Computed values

Task: estimate the PBEsol result for PtNiAl2 (#4) (ε_biax = +0.8% in the (010) plane).
Answer: lattice constant a 4.764 Å, lattice constant b 4.731 Å, lattice constant c 4.769 Å, density 9.508 g/cm³, mean distance to the nearest neighbour 2.466 Å and shortest distance from Pt to its first shell of neighbours 2.495 Å

Q: What does PET-OMat-S (machine-learned potential) give for Ta4CN (#149)?
A: The shear modulus (Hill average) is 126.4 GPa, the Young's modulus (Hill average) is 328.9 GPa and the energy relative to the P31m order is -25.22 meV/atom.

Task: estimate the SevenNet-0 (machine-learned potential) result for Sc3YIn2Ga3N9 (P31m).
Answer: energy of formation -0.78 eV per atom

Task: estimate the PBE result for a 2D sheet of indium monosulfide.
Answer: ionization potential 6.36 eV

Task: estimate the r2SCAN result for In2GaAlP4 (Cm).
Answer: mean electron mass 0.15 electron masses

Q: What does PET-OMAD-S (machine-learned potential) give for VTaSi4 (#38)?
A: The volume is 13.6 Å³ per atom.

Q: What does PBEsol give for Fe2CoPt2 (I4mm) (remark: doubtful)?
A: The energy of formation is -0.06 eV per atom.

Task: estimate the PBE result for Ga2AlBN2As2 (#156).
Answer: energy of formation -0.18 eV per atom

Q: What does PBE give for ordered InP0.5Sb0.5 (#115) (P-4m2 ordering, 33% unlike pairs)?
A: The energy of formation is -0.13 eV per atom.

Q: What does LDA give for tin(II) chloride fluoride (#194)?
A: The calculated band gap is 1.91 eV.

Task: estimate the r2SCAN+D3(BJ) result for In2PAs (R3m).
Answer: calculated smallest direct gap 0.521 eV

Task: estimate the MACE-MPA-0 (machine-learned potential) result for Hf2CAl (Imm2).
Answer: shear modulus (Hill average) 70.92 GPa, Young's modulus (Hill average) 179.9 GPa, Poisson's ratio (Hill average) 0.269, longitudinal speed of sound in a polycrystal 4.612 km/s, transverse speed of sound in a polycrystal 2.594 km/s and elastic Debye temperature 343.9 K

Task: estimate the PET-OMat-S (machine-learned potential) result for Hf2ZrMoC4 (#12).
Answer: energy of formation -0.73 eV per atom

Q: What does PBEsol give for Ca6SnO8 (#225)?
A: The energy of formation is -2.84 eV per atom.

Task: estimate the RPBE result for MgPbSe2 (R3m) (remark: without LO-TO splitting).
Answer: top optical phonon 243 cm⁻¹

Task: estimate the r2SCAN+rVV10 result for BiPTe2 (#156) (using the BiAsTe2 cell parameters) (remark: doubtful: so small a gap may close between the k-points).
Answer: calculated band gap 0.03 eV

Task: estimate the PBE+D3(BJ) result for NbSSe (P-6m2) (-0.75% biaxial strain in the (0001) plane).
Answer: strain normal to the (0001) plane 0.313 %

Q: What does r2SCAN give for V3O7F (Cmmm)?
A: The net moment is 0.00 μB per atom.

Task: estimate the rVV10 result for ordered InCl0.5I0.5 (#38).
Answer: volume 34.5 Å³ per atom

Q: What does PBEsol give for Ti4AlGeC2 (#187) (ε_biax = +2.4% in the (0001) plane)?
A: The volume is 13.9 Å³ per atom.

Q: What does SevenNet-0+D3(BJ) (machine-learned potential) give for GaAlWO6 (#113) (ε_biax = -1% in the (001) plane)?
A: The energy relative to the unstrained cell is 2.201 meV/atom and the mean in-plane stress, positive in tension is -3.482 GPa.

Task: estimate the rev-vdW-DF2 result for LaIn3 (#221) (remark: doubtful: the k-mesh, or the interpolation on it, may be too coarse).
Answer: density of states within about 0.2 eV of the Fermi level 0.523 states/eV per atom and mean Fermi velocity 5.993 10⁵ m/s

Q: What does SevenNet-0 (machine-learned potential) give for CaCdS2O8 (#38) (+2.4% uniaxial deformation along [100])?
A: The energy relative to the unstrained cell is 2.350 meV/atom and the uniaxial stress, positive in tension is 2.291 GPa.

Task: estimate the PBEsol result for W3TeO12 (#8) (under 5 GPa).
Answer: volume 13.5 Å³ per atom

Task: estimate the PBE result for ScNi6C2Te2 (Pm) (-1.2% biaxial strain in the (100) plane).
Answer: density of states within about 0.4 eV of the Fermi level 0.563 states/eV per atom

Q: What does SevenNet-0 (machine-learned potential) give for Ca3BaO (#221) (remark: without LO-TO splitting)?
A: The top optical phonon is 182 cm⁻¹.

Task: estimate the r2SCAN result for a 2D sheet of tin(II) selenide (+2% equibiaxial in-plane strain) (remark: doubtful: it relaxed to a cell whose proportions differ from the given one's by over 8%).
Answer: mean electron mass 0.19 electron masses

Task: estimate the PBE result for Ba2CoNiSe4 (P4mm) (on the lattice of Ba2CoNiS4).
Answer: mean distance to the nearest neighbour 2.528 Å and mean distance from the Se site to its first shell of neighbours 2.360 Å

Task: estimate the PBE result for strontium indium sulfide (#66) (shear strain of +1.5% between the [010] and [100] directions).
Answer: mean distance to the nearest neighbour 2.568 Å, shortest distance from S to its first shell of neighbours 2.456 Å and longest distance from S to its first shell of neighbours 2.577 Å

Task: estimate the PET-MAD-S 1.6 (machine-learned potential) result for cinnabar-type mercuric telluride (remark: without LO-TO splitting).
Answer: top optical phonon 181 cm⁻¹
Experimentally, HgTe (zinc blende, F-43m) has a highest zone-centre phonon of 116 cm⁻¹ (film, 1.5 K, resonant Raman scattering).

Q: What does PW91 give for cubic SrF2 (Fm-3m)?
A: The mean electronic relative permittivity is 2.215, the long-wavelength refractive index (mean over directions) is 1.488 and the birefringence (extraordinary less ordinary index) is 0.000.
In the lab, it shows an electronic permittivity of 2.07 (fluorite) and a refractive index of 1.459 (at 300 nm).

Task: estimate the PBEsol result for RuOS (#31) (ε_biax = -0.8% in the (001) plane).
Answer: calculated band gap 1.22 eV